Simulation summary

compound & symmetry & system & method & remark & theoretical minimum vertical band gap [eV] & experimental value \\
\hline
trirutile-type magnesium tantalate(001) & - & t_film = 18.4 Å & RPBE & - & 2.804 & bulk MgTa2O6 (P42/mnm): band gap = 4.28 eV (absorption edge in optical transmission) \\
rhombohedral SnGeSeTe(010) & R3m & t_film = 8.4 Å & DFT (r2SCAN) & - & 0.861 & - \\
zincblende cadmium oxide(110) & - & t_film = 5.4 Å & DFT-PBEsol & - & 0.760 & bulk CdO (Fm-3m): smallest direct gap = 2.3 eV (approximate) \\
B1 rubidium chloride(001) & - & t_film = 6.5 Å & hybrid DFT (HSE06) & - & 5.925 & bulk RbCl (rocksalt, Fm-3m): band gap = 8.2 eV (80 K, direct, Γ15(3/2)-Γ1 interband threshold, optical absorption) \\
fluorite-type SrCl2 & Fm-3m & (110) surface, 12.2 Å film & HSE06@PBE & - & 5.799 & bulk SrCl2 (Fm-3m): band gap = 7.5 eV (Cl K and L2) \\
rhombohedral ScInO3(11-20) & R3c & t_film = 8.1 Å & DFT (r2SCAN) & - & 2.515 & - \\
wurtzite CdTe & P63mc & (10-10) surface, 4.0 Å film & DFT-PBE & - & 1.698 & CdTe (wurtzite, P63mc): band gap = 1.53 eV (nanostructure, micro-photoluminescence) \\
α-cristobalite silica(001) & - & t_film = 12.4 Å & DFT (LDA) & - & 3.627 & bulk SiO2 (P42/mnm): optical gap = 8.75 eV (single crystal, 290 K, optical absorption threshold) \\
trigonal InAl2Sb3(11-20) & P3m1 & t_film = 9.0 Å & PBE0@PBE & - & 2.364 & - \\
monoclinic SbGaSe2Te & Cm & atomically thin sheet, 1L nanosheet & PBE+D3(BJ) & - & 0.821 & - \\
monoclinic Ga3AlAs4(010) & Cm & t_film = 4.1 Å & HSE06@PBE & - & 2.425 & Ga0.75Al0.25As (alloy, F-43m): band gap = 1.81 eV (film, 300 K, direct, reflectivity) \\
BiCuSeO & P4/nmm & - & DFT-PBEsol & doubtful: the gap is so narrow that the bands may be crossed or inverted & 0.156 & - \\